Computed values

At the HSE06 level, Ca substituting for Mg in MgZn2S2Te (Imm2) (1 in 5) shows a calculated largest eigenvalue gap in the neighborhood of the Fermi level of 1.950 eV and a calculated gap between the highest occupied and lowest unoccupied levels of 1.950 eV.
At the HSE06 level, a cobalt-on-bismuth substitution (Co_Bi) in Bi4Si3O12 (I-43d) (1 in 8) (remark: doubtful) shows a calculated largest eigenvalue gap in the neighborhood of the Fermi level of 2.493 eV. As measured, undoped Bi4Si3O12 (I-43d) has an optical gap of 4.35 eV (single crystal, transmission cut-off wavelength).
At the HSE06 level, a lithium-on-zinc substitution (Li_Zn) in Ga2Zn3Se6 (R3) (1 in 9) shows a calculated largest eigenvalue gap in the neighborhood of the Fermi level of 2.106 eV and a calculated gap between the highest occupied and lowest unoccupied levels of 0.000 eV.
At the DD-r²SCANH level, a zinc-on-lithium substitution (Zn_Li) in trigonal LiKSO4 (1 in 6) (remark: doubtful) shows a calculated largest eigenvalue gap in the neighborhood of the Fermi level of 4.676 eV.
At the HSE06 level, Ga4InN5 (Cm) shows a calculated largest eigenvalue gap in the neighborhood of the Fermi level of 2.209 eV and a calculated gap between the highest occupied and lowest unoccupied levels of 2.209 eV. When Ga4InN5 (alloy, P63mc) is measured, the band gap is 2.58 eV (film, 51 nm, band-edge photoluminescence peak).
At the revM06 level, AlCuSeTe (I212121) shows a calculated largest eigenvalue gap in the neighborhood of the Fermi level of 3.414 eV and a calculated gap between the highest occupied and lowest unoccupied levels of 3.414 eV.
According to HSE06, a neutral aluminum vacancy (V_Al) (site 3 of 4) in Al4PAs3 (Pm) (32-atom cell) has a calculated largest eigenvalue gap in the neighborhood of the Fermi level of 1.352 eV, a calculated gap between the highest occupied and lowest unoccupied levels of 0.498 eV, a cell spin magnetic moment of 3 μB and a maximum local spin moment of 0.297 μB.
According to HSE06, neutral sulfur on the tellurium site (S_Te) (site 2 of 2) in Ge7S2Se3Te2 (Cm) (42-atom cell) has a calculated largest eigenvalue gap in the neighborhood of the Fermi level of 0.482 eV and a calculated gap between the highest occupied and lowest unoccupied levels of 0.482 eV.